Computed values

HSE06+D3(BJ) gives TaBTe (R-3m, rhombohedral) a lowest optical phonon frequency at Γ (imaginary shown as negative) of 86.08 1/cm. r2SCAN predicts that IrPdLaGe₂ (I-4m2, tetragonal) (on the lattice of LaCoIrGe2) has a DOS near EF (about ±0.2 eV) of 0.683 states/eV per atom, a direction-averaged Drude plasma frequency of 3.499 eV, an in-plane Drude plasma frequency of 3.338 eV, an intraband plasma frequency ωp (E ∥ c) of 3.800 eV, a product of resistivity and electron mean free path, averaged over directions of 15.61 10⁻¹⁶ Ω m² and a ρλ figure of merit for basal-plane transport of 14.83 10⁻¹⁶ Ω m². rSCAN predicts that FeCeGe₃ (I4mm, tetragonal) (-2% uniaxial strain along [001]) has a ΔE vs. the undeformed cell of 3.665 meV/atom and a longitudinal stress in uniaxial tension (+) or compression (−) of -2.853 GPa. PBEsol gives InMg₅Si (P4/mmm, tetragonal) (remark: doubtful: the k-mesh, or the interpolation on it, may be too coarse) a DOS near EF (about ±0.2 eV) of 0.336 states/eV per atom. optB88-vdW gives Co₅Ta (Cmmm, orthorhombic) (on the lattice of TaRh5) a total magnetic moment per atom of 0.99 μB per atom. GW (G0W0 from HSE06) gives NbLa₂KO₆ (C2/m, monoclinic) (-1.5% biaxial strain in the (010) plane) a calculated band gap of 5.84 eV. PBEsol predicts that BiTeSe (C2/m, monoclinic) (on the lattice of SbTeSe) has a DOS near EF (about ±0.2 eV) of 0.578 states/eV per atom. evGW@r2SCAN gives CsKRb2Mg4P4 (I4mm) (+1% biaxial strain in the (100) plane) a calculated band gap of 2.80 eV. r2SCAN gives MgYB₄ (P6/mmm, hexagonal) (2 + 2 superlattice) a DOS near EF (about ±0.4 eV) of 0.276 states/eV per atom. HSE06 predicts that InHgMoF₆ (P312, trigonal) has a ΔHf of -2.07 eV/atom. PET-OMat-S (machine-learned potential) predicts that ordered Mg₀.₅Hg₀.₂₅Zn₀.₂₅Se (P3m1, trigonal) has a G_Hill of 16.63 GPa, a VRH-averaged elastic modulus E of 44.51 GPa, a C11 of 69.13 GPa, a C12 of 36.34 GPa, a C13 of 31.15 GPa and a C33 of 77.70 GPa. MACE-MPA-0 (machine-learned potential) gives SnMgTeO₆ (P312, trigonal) an atomic volume of 12.2 Å^3/atom. LDA predicts that AlPt₂MgSc (I-4m2, tetragonal) has an atomic volume of 17.2 Å^3/atom. PBEsol predicts that Al2B4AsP3Sb2 (Cm) (remark: doubtful) has an average electron effective mass of 0.44 m0. optB88-vdW gives TiAl3-type Pd3In (I4/mmm) (+0.75% uniaxial strain along [110]) an atomic volume of 16.4 Å^3/atom. r2SCAN-L predicts that NiPd₄ (I4/mmm, tetragonal) (-2% uniaxial strain along [110]) has a DOS near EF (about ±0.2 eV) of 1.273 states/eV per atom, a spin polarization near the Fermi level of -46.55 % and a largest local spin magnetic moment μ_spin of 0.946 μ_B. BEEF-vdW predicts that AgAsO3 (C2/m) has an atomic volume of 13.0 Å^3/atom. When AgAsO3 (Pca21) is measured, the volume is 13.57 Å³/atom (diffraction). PBEsol predicts that AuNiMg₂ (Fm-3m, cubic) has a bulk modulus B0 of 97 GPa. vdW-DF2 predicts that VMoN₂ (P-6, hexagonal) has a DOS near EF (about ±0.4 eV) of 0.555 states/eV per atom. r2SCAN predicts that InAcSe₂ (P2₁/m, monoclinic) has a theoretical density of 7.147 g/cm^3, a mean nearest-neighbour distance of 2.913 Å, an a-axis lattice constant of 6.246 Å, a lattice constant b of 4.621 Å, a c-axis length of 8.561 Å and a β angle of the conventional unit cell of 110.0 °. r2SCAN+rVV10 predicts that rhombohedral graphite (carbon) (R-3m, rhombohedral) (-3.6% biaxial strain in the (0001) plane) has an atomic volume of 8.0 Å^3/atom. Experiment gives unstrained C (R-3m) a volume of 8.74 Å³/atom (diffraction). AM05 predicts that Zr₃SiC (Pm-3m, cubic) has an atomic volume of 17.4 Å^3/atom. TASK predicts that Al₂Ga₄P₃As₃ (P-4m2, tetragonal) has a calculated direct gap Eg,dir of 2.351 eV. HSE06 gives ScFe4Au (F-43m) (remark: without LO-TO splitting) a highest optical phonon frequency at Γ of 350 1/cm.